First-principles data

crystal; space group; system; expt.; method; remark; result
L12 Pt₃Fe; Pm-3m, #221; -; Fe0.25Pt0.75 (alloy, Fm-3m): saturation moment per atom = 0.94 μB (4.2 K, magnetization); PBEsol; in its own antiferromagnetic order; net magnetic moment μ 0.00 μ_B/atom
Ti2GeC MAX phase; P63/mmc; -; Debye temperature = 625 K (211 MAX phase, calorimetric); revPBE+D3; -; "longitudinal elastic wave velocity 7.66 km/s; S-wave velocity V_S 4.63 km/s; θ_D 652 K"
NbS₂Cl₂; C2/m, #12; on the r2SCAN+rVV10 structure; band gap = 1.89 eV (single crystal, 298 K, indirect, optical absorption); HISS; -; calculated VBM–CBM gap 2.83 eV
potassium ferrite; Pbca, #61; -; formation enthalpy = -691 kJ/mol (298 K, thermochemical tables); PBE+D3; -; E_f -1.57 eV per atom
wolframite-type MgWO4; P2/c; on the r2SCAN structure; band gap = 4.06 eV (wolframite, monoclinic); r²SCANh; -; calculated minimum vertical gap between the valence and conduction bands 4.70 eV
orpiment (arsenic trisulfide); -; -; volume = 23.38 Å³/atom (diffraction); vdW-DF-cx; -; V/N 22.0 Å³ per atom
YAG (YAG); -; -; -; RPBE; the highest of several; wavenumber of the LO mode at the zone centre 802 1/cm
spinel CdFe2O4; Fd-3m; on the r2SCAN+U structure; band gap = 2.3 eV (n-type electrode); LC-ωPBE; -; calculated VBM–CBM gap 8.77 eV
Ta₂Ba₃Se₉; P2₁/c, #14; -; band gap = 1.6 eV (monoclinic Ba3TM2Se9 type, powder, 298 K, UV-vis diffuse reflectance); rVV10; -; calculated VBM–CBM gap 1.26 eV
CdI2-type cobalt(II) bromide; -; -; formation enthalpy = -232.1 kJ/mol (C6, 298 K); PBE+D3; D3 may have made this false; E_f -0.30 eV per atom
barium chromate(V); R-3m, #166; -; -; revPBE+D3; -; E_f -2.49 eV per atom
NaCl-type lanthanum monotelluride; -; -; -; optB88-vdW; -; "C33 148 GPa; C44 8.2 GPa; C66 8.2 GPa"